DFT results

Task: estimate the LDA result for MnAuGa (space group P6_3/mmc, No. 194).
Answer: calculated band gap 0.00 eV

Task: estimate the HSE06 result for ZrRuAl (space group P-62m, No. 189).
Answer: calculated band gap 0.00 eV

Task: estimate the HSE06 result for Sn2Se3S (space group Fmm2, No. 42).
Answer: calculated band gap 0.00 eV

Task: estimate the PBEsol result for PbCd2ZnSe4 (space group Pm, No. 6) (+2.4% isotropic strain within the (001) plane).
Answer: calculated band gap 0.40 eV

Q: What does CAM-B3LYP give for YGaN2 (space group P-4m2, No. 115)?
A: The calculated band gap is 4.60 eV.

Experimentally, unstrained KTaO3 (Pm-3m) has a band gap of 3.5 eV (powder, diffuse reflectance).
Task: estimate the PBEsol0 result for cubic KTaO3 (uniaxially strained by +1.2% along [001]).
Answer: calculated band gap 4.19 eV

Experiment gives Ta2O5 (phase not stated) at ambient pressure a band gap of 4.2 eV (300 K).
Q: What does HISS give for B-Ta2O5 (space group C2/c) (at 6 GPa)?
A: The calculated band gap is 5.66 eV.

Task: estimate the DD-RSH-CAM result for tetragonal perovskite PbTiO3.
Answer: calculated band gap 4.07 eV

Task: estimate the r2SCANh result for AgNO3 (space group R-3c) (+4.5% shear strain between [0001] and [11-20]).
Answer: calculated band gap 2.95 eV

Task: estimate the AM05 result for YLuCu2Te4 (space group P2/m, No. 10).
Answer: calculated band gap 0.19 eV

As measured, BeO (P63mc) has a band gap of 10.6 eV (wurtzite).
Task: estimate the HSE06 result for wurtzite BeO.
Answer: calculated band gap 9.58 eV

In the lab, LiNbO3 (trigonal, R3c) shows a band gap of 4.0 eV.
Q: What does sX-LDA give for LiNbO3 (space group P4mm)?
A: The calculated band gap is 3.30 eV.

Q: What does HISS give for ZrPt3Si2 (space group P6/mmm, No. 191)?
A: The calculated band gap is 0.00 eV.

Task: estimate the GW (G0W0 from r2SCAN) result for K2TlInBr4 (space group P2/m, No. 10).
Answer: calculated band gap 4.64 eV

Task: estimate the PBEsol+SOC result for β-Mg2P2O7 (space group C2/m, No. 12).
Answer: calculated band gap 5.47 eV

Task: estimate the HSE06 result for Sr3CaAu4P4 (space group C2/m, No. 12).
Answer: calculated band gap 0.00 eV

In experiments on Sr2Ta2O7 (Cmcm), the band gap is 4.55 eV (powder).
Task: estimate the rVV10 result for Sr2Ta2O7 (space group Cmcm, No. 63).
Answer: calculated band gap 3.08 eV

Task: estimate the mTASK result for MgCd3S2Se2 (space group R3m, No. 160) (+2% isotropic strain within the (0001) plane).
Answer: calculated band gap 1.39 eV

Task: estimate the HSE06 result for CaMgAsO4F (space group C2/c).
Answer: calculated band gap 6.33 eV

Q: What does rVV10 give for Na2PtI6 (space group R-3, No. 148) (uniaxially strained by -1.5% along [11-20])?
A: The calculated band gap is 0.84 eV.

Q: What does revTPSS give for Zr3O2S (space group P63/mmc)?
A: The calculated band gap is 0.00 eV.

Q: What does rev-vdW-DF2 give for Sn2HfSiS2Se6 (space group Cm, No. 8)?
A: The calculated band gap is 0.29 eV.

Task: estimate the HSE06 result for Zn3HgS4 (space group P-43m, No. 215).
Answer: calculated band gap 2.25 eV

Q: What does optB88-vdW give for InGa5P3As3 (space group P3m1)?
A: The calculated band gap is 0.00 eV.